Simulation summary

Compound	Symmetry	Case	Method	Remark	Result	experimental value
zinc oxide ZnO	-	biaxially strained by -1% in the (10-10) plane	r2SCAN	without LO-TO splitting	ω_max(Γ) 548 cm-1	ZnO (P63mc): highest zone-centre phonon 552 cm⁻¹ (the silent B1 mode, at 10 K, by inelastic neutron scattering, on a single crystal)
In2Al3P4Sb	R3m, no. 160	biaxially strained by +2% in the (11-20) plane	HSE06	-	lattice parameter a 4.135 Å; c 51.22 Å; D_calc 3.713 g/cm^3; average nearest-neighbor distance ⟨d_NN⟩ 2.474 Å; shortest Al–neighbor distance in the first coordination shell 2.391 Å; longest Al bond length in the first coordination shell 2.697 Å	-
Ta-Pt compound TaPt	P4/mmm, no. 123	-	HSE06	-	N(E) within ~0.2 eV of E_F 0.364 states/eV per atom; mean Fermi velocity ⟨v_F⟩ 8.999 10⁵ m/s	-
yttrium copper telluride Y2Cu2Te	P-6m2, no. 187	-	PBEsol	-	second-order elastic constant C33 118.3 GPa; second-order elastic constant C44 16.51 GPa; intraband plasma frequency ω_p (isotropic average) 3.272 eV; basal-plane Drude plasma energy ħω_p 3.706 eV; c-axis Drude plasma frequency 2.158 eV; orientation-averaged ρλ product 18.38 10⁻¹⁶ Ω m²	-
SiGe	P21, no. 4	uniaxial ε_[100] = -3%, ε_⊥ = 0	GFN1-xTB (tight binding)	-	energy difference ΔE with respect to the unstrained lattice 9.192 meV/atom; uniaxial stress σ (positive in tension) -4.740 GPa	-
Tl4PI	R-3m, no. 166	lattice fixed to that of Cs4PI	HSE06	without LO-TO splitting	ω_max(Γ) 185 cm-1	-
PbSi7C8	F-43m, no. 216	-	PET-OMAD-S (machine-learned potential)	-	polycrystalline P-wave velocity 9.033 km/s; polycrystalline shear wave velocity 5.443 km/s; Debye temperature (elastic) 800.8 K	-
Rh-Pt-Al compound RhPtAl2	Cmmm, no. 65	lattice fixed to that of RhNiAl2	HSE06	doubtful: it relaxed to a cell whose proportions differ from the given one's by over 8%	calculated band-gap energy 0.0 eV	-
Mg2Cd2STe3	Cm	-2.4% biaxial strain in the (001) plane	HSE06	-	calculated band-gap energy 2.0 eV	-
CsLiZrBr4Cl2	C2, no. 5	-	PBEsol	-	arithmetic mean of the Voigt and Reuss shear moduli 4.48 GPa; VRH-averaged elastic modulus E 11.93 GPa; Hill-averaged Poisson ratio 0.332; polycrystalline P-wave velocity 2.324 km/s; polycrystalline shear wave velocity 1.165 km/s	-
MgZn2SSe2	I-4m2	+1% biaxial strain in the (100) plane	PBEsol	-	V/N 23 Å3/atom	-
Mg2CdZnTe2Se2	Pmm2	-	HSE06	-	calculated band-gap energy 2.2 eV	-
scandium cadmium carbide Sc2Cd2C	R-3m, no. 166	-	PBEsol	-	V/N 18 Å3/atom	-
Sr2SBr2	R-3m, no. 166	-	PET-OMAD-S+D3(BJ) (machine-learned potential)	-	formation energy per atom -2.4 eV per atom	-
tantalum niobium nitride Ta2NbN3	Ima2, no. 46	-	PET-OMat-S (machine-learned potential)	-	frequency of the lowest Γ-point optical mode (negative values denote imaginary frequencies) 156.0 cm-1	-
Ni-Cu-Al compound NiCu2Al3	Cmmm, no. 65	-	r2SCAN	-	V/N 12 Å3/atom	-
hexagonal MnCoGe	P63/mmc	+2.4% biaxial strain in the (10-10) plane	PBEsol	-	N(E) within ~0.2 eV of E_F 0.806 states/eV per atom; spin polarisation of the electronic states near the Fermi level -9.71 %; maximum site-projected spin moment 2.596 Bohr magnetons; energy difference ΔE with respect to the unstrained lattice 13.52 meV/atom; mean in-plane stress (negative in compression) 7.023 GPa	MnCoGe (hexagonal Ni2In-type, P63/mmc): ordered moment 2.4 μB (for Mn, NMR)
CSi2	I41/amd	-	PET-MAD-S 1.6 (machine-learned potential)	-	formation energy per atom 0.1 eV per atom	-
alpha-quartz SiO2	-	external pressure of 1.5 GPa	r2SCAN	-	second-order elastic constant C33 120.3 GPa; second-order elastic constant C44 60.63 GPa; Hill-averaged Poisson ratio 0.136; polycrystalline P-wave velocity 6.197 km/s; polycrystalline shear wave velocity 4.023 km/s; Debye temperature (elastic) 570.5 K	SiO2 (P3121) at ambient pressure: transverse speed of sound 4.09 km/s (295 K, Voigt-Reuss-Hill average of measured elastic constants); SiO2 (quartz, P3121) at ambient pressure: C33 107.2 GPa (single crystal, 293 K), Poisson's ratio 0.08 (isotropic mean value for mineral), longitudinal speed of sound 5900 m/s; SiO2 (α, P3121) at ambient pressure: Debye temperature 572 K (calorimetric, from low-temperature specific heat); SiO2 (α-quartz, P3121) at ambient pressure: C44 58.65 GPa (single crystal, 298 K, constant electric field)
RbKPtH2	R3m	-	r²SCAN+rVV10	doubtful	harmonic mean of the directional hole effective masses 8.845 m₀	-
hafnium sulfide Hf2S	P63/mmc, no. 194	+2.4% uniaxial strain parallel to [11-20]	AM05	-	frequency of the lowest Γ-point optical mode (negative values denote imaginary frequencies) 75.64 cm-1	-
SrLi2GeS2Se2	C2	-	rev-vdW-DF2	-	formation energy per atom -1.3 eV per atom	-
RbNaCa2P2	P4mm	-	r2SCAN	without LO-TO splitting	ω_max(Γ) 264 cm-1	-
In4AlPSb4	R3m, no. 160	-	PBEsol	without LO-TO splitting	ω_max(Γ) 311 cm-1	-